DFT results

zinc-blende GaP, neutral gallium monovacancy, 32-atom supercell | r²SCAN+D3(BJ) (remark: doubtful: the moment doesn't fit the electron count, so bands are partly filled on this k-mesh) | net magnetic moment of the simulation cell (spin only) 1.889 μB | largest local spin magnetic moment μ_spin 0.199 μB
Pd (Fm-3m), neutral Pd vacancy, 27-atom cell, from the pure elements | r2SCAN | formation energy 1.29 eV; vs measured: Pd (Fm-3m): vacancy formation energy 1.85 eV (by positron annihilation)
Zr2GeSiO8 (I-4, #82), hafnium at the zirconium position (site 2 of 2), 1 out of 4 | r2SCAN (remark: doubtful: it includes the strain energy of another functional's geometry) | ΔE_sub -0.29 eV
SnGeO4 (Pmn21, #31), neutral tin monovacancy, 24-atom supercell | PBEsol | net magnetic moment of the simulation cell (spin only) 4.001 μB | largest local spin magnetic moment μ_spin 0.562 μB
HfTi7Si8 (Pm) | optB86b-vdW | N(E) within ~0.4 eV of E_F 0.407 states/eV per atom
Cd2HgS2Te (P3m1, #156) | PBEsol | arithmetic mean of the Voigt and Reuss shear moduli 14.55 GPa | Hill Young's modulus E_H 39.91 GPa | elastic stiffness coefficient c11 75.95 GPa | elastic stiffness coefficient c12 41.58 GPa | elastic stiffness coefficient c13 36.57 GPa | elastic stiffness coefficient c33 84.45 GPa
Hf2TiN3 (Immm, #71) | optB88-vdW | N(E) within ~0.4 eV of E_F 0.367 states/eV per atom
Ta3MoSe5S3, freestanding sheet | PBEsol | work function φ 5.60 eV
HfSTe (P3m1, #156), antimony at the tellurium position, 1 out of 9 | PBE+D3(BJ) | ΔE_sub 1.24 eV
Si4H, freestanding sheet, outermost H replaced by F | PBE | average nearest-neighbor distance ⟨d_NN⟩ 2.068 angstrom | height difference Δz between the highest and lowest atoms 13.44 angstrom | substituent–host NN distance in the slab 1.625 angstrom
Sb4S3Te2Se (Pm) | PBE+D3(BJ) | electron band mass 0.26 m_e
ScIn2AlN4 (Pmmm, #47) | MACE-MPA-0 (machine-learned potential) | arithmetic mean of the Voigt and Reuss shear moduli 107.1 GPa | Hill Young's modulus E_H 270.9 GPa | maximum zone-centre vibrational frequency of the computational cell 587.5 1/cm
marcasite-type RuTe2 (Pnnm, #58), (100) slab, slab thickness = 8.0 Å | PBE | surface energy 1.30 J/m2
4H-SnS2 (P63mc), sheet, 2 layers | PBE+D3(BJ) | electron affinity 5.28 eV; vs measured: SnS2 (P-3m1): electron affinity 4.16 eV (single crystal, 300 K, slight surface contamination, possible band bending, XPS and IPES)
MgC2 (I4/mmm), (001) surface, 8.4 Å film | r2SCAN | average nearest-neighbor distance ⟨d_NN⟩ 1.568 angstrom | film thickness t from the outermost nuclear positions 6.901 angstrom | shortest interatomic distance 1.252 angstrom
SnSi3O8 (C2/m) | SevenNet-0 (machine-learned potential) | ΔH_f -2.31 eV atom⁻¹
TiSSe (P-3m1), neutral Se vacancy, 24-atom cell | PBE+D3(BJ) (remark: doubtful) | N(E) within ~0.4 eV of E_F 0.427 states/eV per atom
delta-TiH2 (Fm-3m, #225), (111) slab, slab thickness = 12.8 Å | PBE | N(E) within ~0.2 eV of E_F 0.720 states/eV per atom
RuCoAl2 (P4/mmm), (110) surface, 6.2 Å film | PBE | work function φ 4.79 eV
CaScPt4 (F-43m, #216) | PBEsol | lattice parameter along the a axis 7.512 angstrom
In2GeSiO7 (Cm, #8), neutral indium monovacancy, 33-atom supercell | RPBE | net magnetic moment of the simulation cell (spin only) 3 μB | largest local spin magnetic moment μ_spin 0.349 μB
Ta2O5 (Pmmn, #59) | PBE | mean atomic volume 14.2 A^3/atom; vs measured: Ta2O5 (Pmmm): volume 12.73 Å³/atom (diffraction)
Sc2AlGaO6 (R3) | LDA (remark: doubtful: it includes the strain energy of another functional's geometry) | ΔH_f -3.41 eV atom⁻¹
Al5P4As (I-4, #82), neutral aluminum antisite on the arsenic site, 40-atom cell, chemical potentials of the pure elements | PBEsol | formation energy 4.03 eV
Al2PAs (R3m, #160), (11-20) slab, slab thickness = 6.0 Å | revPBE+D3(BJ) (remark: doubtful: it includes the strain energy of another functional's geometry) | surface energy 1.23 J/m2
InGa2As3 (P3m1, #156), (11-20) slab, slab thickness = 6.2 Å | PBEsol | theoretical E_g (direct) 0.639 eV
HgZnS2 (Cm), neutral S vacancy (next to 3 Hg and 1 Zn), under +0.5% of biaxial strain in the (10-10) plane (on the ordered crystal's own axes), 32-atom cell | PBE0@PBE | theoretical largest eigenvalue gap in the neighborhood of the Fermi level 3.041 eV | theoretical E_gap (HOMO-LUMO) 3.041 eV
W3MoO12 (P4, #75), niobium at the tungsten position (site 1 of 3), 1 out of 6 | PBEsol (remark: doubtful: the moment doesn't fit the electron count, so bands are partly filled on this k-mesh) | net magnetic moment of the simulation cell (spin only) 0.526 μB | largest local spin magnetic moment μ_spin 0.054 μB
Zr10AlGaSn6 (P-31m, #162) | rVV10 (remark: doubtful: it includes the strain energy of another functional's geometry) | enthalpy of mixing ΔH_mix from the P63/mcm end members Zr5AlSn3 and Zr5GaSn3 0.915 meV per atom
MgGeO3 (C2/m), (001) surface, 11.9 Å film | r2SCAN | theoretical E_g (direct) 3.224 eV; vs measured: bulk MgGeO3 (Pbca): optical gap 5.68 eV (polycrystal, 295 K, diffuse reflectance)
NiPdGe (P-62m, #189) | r2SCAN | theoretical E_gap 0.00 eV
GaAl7 (Cmmm, #65), neutral gallium antisite on the aluminum site (next to 12 Al), 32-atom supercell | LDA | N(E) within ~0.4 eV of E_F 0.392 states/eV per atom